Within r2SCAN, the (110) surface of TaNbW2 [Fm-3m] (11.3 Å film) is found to have a density of states within about 0.2 eV of the Fermi level of 0.770 states/eV per atom.
Within PBEsol, As substituting for Se in RbNa2TaSe4 [I-42m] (1 in 16) is found to have a net spin moment of the cell of 1 μB and a largest spin moment on one atom of 0.313 μB.
Within r2SCAN, intermetallic CaSn₂Bi₂ [P2₁/m, #11] is found to have a density of states within about 0.4 eV of the Fermi level of 0.396 states/eV per atom.
Within r²SCAN+D3(BJ), a 2D sheet of AsSe₂ [C2, #5] (1 monolayer) is found to have an ionization potential of 5.47 eV.
Within PBEsol+DMFT, Ti substituting for Sc (site 1 of 3) in Sc3MnS6 [R3] (1 in 9) is found to have a largest lasting moment of a d shell in the paramagnet of 4.414 μB and a largest instantaneous moment of a d shell of 4.470 μB.
Within r2SCAN, the (11-20) surface plane of scandium indium sulfide (Sc₂In₂S) [R-3m, #166] (film thickness 7.0 Å) (remark: doubtful) is found to have a density of states within about 0.2 eV of the Fermi level of 0.614 states/eV per atom.
The (11-20) surface of SrCaF2 [R-3m] (12.3 Å film) was studied in LDA, where its calculated band gap equals 0.00 eV.
AgAlSe2 [P-4m2] was studied in r2SCAN, where its volume equals 24.5 Å³ per atom. Experimentally, AgAlSe2 (I-42d) has a volume of 23.83 Å³/atom (diffraction).
Within LDA (VWN), the (1 0 0) surface plane of intermetallic RuIr₄ [I4/m, #87] (film thickness 15.1 Å) is found to have a density of states within about 0.2 eV of the Fermi level of 1.120 states/eV per atom.
The (10-10) surface plane of sodium lanthanum chloride (Na₃LaCl₆) [R-3, #148] (film thickness 8.1 Å) was studied in r²SCAN+rVV10, where its ionization potential equals 7.06 eV.
Neutral Co on the Si site (Co(Si)) (site 3 of 5) in cobalt nickel silicide (CoNi₄Si₁₀) [C2/m, #12] (pure-element reservoirs, 45-atom supercell) was studied in PBEsol, where its formation energy equals 0.74 eV.
Neutral O at an interstitial site (Oᵢ) in titanium iridium germanide (Ti₆IrGe₂) [P-62m, #189] (pure-element reservoirs, 27-atom supercell) was studied in HSE06 (remark: doubtful: it includes the strain energy of another functional's geometry), where its formation energy equals -3.70 eV.
Within MS-PBEl, P replacing O (P(O)) (next to 3 Mg and 1 Zn) in magnesium zinc oxide (MgZnO₂) [Pmc2₁, #26] (1-in-16 replacement) is found to have a net spin moment of the cell of 1 μB and a largest spin moment on one atom of 0.336 μB.
Within HSE06, a neutral native Se interstitial (Seᵢ) in La₅GeSe₄ [I4/m, #87] (pure-element reservoirs, 30-atom supercell) (remark: doubtful: it includes the strain energy of another functional's geometry) is found to have a formation energy of 0.40 eV.
Li3TaSSe3 [R3m] was studied in DD-r²SCANH, where its calculated widest gap near the Fermi level equals 5.044 eV and its calculated gap between filled and empty levels equals 5.044 eV.
La replacing Sr (La(Sr)) (10-fold site) in Sr₃AlO₄F [I4/mcm, #140] (1-in-12 replacement) was studied in DD-PBE0, where its calculated gap between filled and empty levels equals 0.000 eV.
A neutral missing Zn atom (V(Zn)) (next to 6 Hf, 3 In and 2 Zn) in intermetallic Hf₂Zn₃In [Fmmm, #69] (pure-element reservoirs, 36-atom supercell) was studied in SevenNet-l3i5 (machine-learned potential), where its formation energy equals 1.27 eV.
As substituting for O in rhombohedral BiFeO3 [R3c] (1 in 18) was studied in PBEsol, where its lattice constant a equals 5.597 Å, its lattice constant c equals 14.13 Å, its mean distance from the doped site to its 4 nearest neighbours equals 2.616 Å and its change in volume per atom equals 5.098 %.
Within HSE06, titanium silicide (Ti₅Si) [Cmmm, #65] is found to have a density of states within about 0.4 eV of the Fermi level of 0.690 states/eV per atom.
Ga replacing In (Ga(In)) in InAsS₄ [I-4, #82] (1-in-5 replacement) was studied in HSE06, where its calculated widest gap near the Fermi level equals 3.052 eV and its calculated gap between filled and empty levels equals 3.052 eV.
Neutral vanadium on the Cr site in intermetallic V₂MoCr [Fm-3m, #225] (periodic cell with 32 atoms) was studied in r2SCAN, where its mean outward shift of the defect site's first shell of neighbours equals 0.028 Å and its largest shift of a host atom equals 0.028 Å.
Within HISS, the (0 1 0) surface plane of ytterbium platinum germanide (YbPtGe) [Pnma, #62] (film thickness 6.5 Å) is found to have a calculated band gap of 0.00 eV. Experiment gives bulk YbPtGe (Pnma) a band gap of 0 eV (a metal, no gap).
The (0 1 0) surface plane of AgInSTe [Cc, #9] (film thickness 13.0 Å) was studied in PET-OMat-S+D3(BJ) (machine-learned potential), where its surface energy equals 0.47 J/m².
Within LDA, a neutral native Ge interstitial (Geᵢ) in Si₆CGe₅ [C222, #21] (pure-element reservoirs, 24-atom supercell) (remark: doubtful: it includes the strain energy of another functional's geometry) is found to have a formation energy of 2.40 eV.